DFT results

crystal	symmetry	case	method	remark	result	experiment
BiScSe₂Te	-	two-dimensional structure	DFT (PBE)	without LO-TO splitting	highest optical phonon frequency at Γ 241 cm^-1	-
AgCl₂Rb	P4/mmm	-	DFT (PBEsol)	doubtful	reciprocal of the direction-averaged inverse hole effective mass 0.893 m₀	-
InAl3Sb4	Pmm2	on the lattice of GaAl3Sb4	r2SCAN meta-GGA	-	mean nearest-neighbour distance 2.671 Å; average distance from the In site to its 5 nearest neighbors 2.870 Å	-
TiWAs2	Imm2	+1% biaxial strain in the (010) plane	optB88-vdW	without LO-TO splitting	highest optical phonon frequency at Γ 308 cm^-1	-
HfWCN	R3m	-	MACE-MPA-0 (machine-learned potential)	-	cell volume per atom 11.1 A^3/atom	-
orthorhombic NiGe	Pnma	-	DFT (PBEsol)	-	density ρ 8.320 g/cm³; mean nearest-neighbour distance 2.323 Å; lattice constant a 5.323 Å; cell parameter along the b axis 3.429 Å; unit cell dimension c 5.745 Å; average distance from the Ge site to its 8 nearest neighbors 2.510 Å	a = 5.4, b = 3.45, c = 5.85 Å (powder, X-ray diffraction, on the paper's own axes)
27R-CSi	R3m	-	r2SCAN+D4	-	calculated band gap 2.40 eV	CSi (8H, P63mc): band gap = 2.86 eV (indirect, exciton gap)
HfNb2TaSi4	Pmm2	-	PET-MAD-S 1.6 (machine-learned potential)	-	cell volume per atom 16.4 A^3/atom	-